Within r2SCAN meta-GGA, Hf3Zr in Cmmm is found to have a crystallographic density D_x of 11.48 g/cm^3, a mean nearest-neighbor separation of 3.170 angstrom, an a-axis lattice constant of 6.341 angstrom, a b-axis lattice constant of 9.017 angstrom, a lattice parameter c of 3.171 angstrom and a Hf-site bond length averaged over the 12 nearest neighbours of 3.177 angstrom.
Within HSE06 hybrid DFT, B2 CoAl in #221 is found to have a DOS near E_F (about ±0.4 eV) of 0.248 states/eV per atom.
Ba2MgTe2I2 in #139 was studied in TASK, where its reciprocal of the direction-averaged inverse hole effective mass equals 0.567 mₑ.
Within GGA-PBEsol, TiWCu2Ge4 in #99 (remark: doubtful) is found to have a phonon contribution to the basal-plane electrical resistivity at 300 K of 101.9 μΩ cm, a c-axis electron-phonon resistivity at 300 K of 173.8 μΩ cm, an electron-phonon interaction constant lambda of 0.529 and an electron mean free path λ (300 K) of 4.372 nm.
Mg5ZnO6 in #115 (at 1.5 GPa) was studied in HSE06 hybrid DFT, where its calculated lowest direct bandgap equals 3.997 eV.
Within PET-OMat-S (machine-learned potential), Hg3Mg3ZnSe7 in R3 is found to have a mean atomic volume of 28.0 Å^3/atom.
Ga2AlTe3 in #12 was studied in rVV10 (remark: without LO-TO splitting), where its top zone-centre optical mode equals 354 cm^-1.
SrAl2O4 in #40 was studied in r2SCAN meta-GGA, where its calculated E_gap equals 4.51 eV. As measured, SrAl2O4 (P21) has a band gap of 6.5 eV.
Within r2SCAN+D3(BJ), ScAlO3 in #161 is found to have an ε(0) of 14.6.
Within r2SCAN+D3(BJ), Ag2TeI6 in R-3 is found to have an electron band mass of 1.53 mₑ.
Within HSE06 hybrid DFT, MgCu2SiSSe3 in Cm is found to have a calculated lowest direct bandgap of 2.237 eV.
CaPbHfZrO6 in #8 was studied in DD-PBE0+SOC, where its calculated E_gap equals 4.40 eV.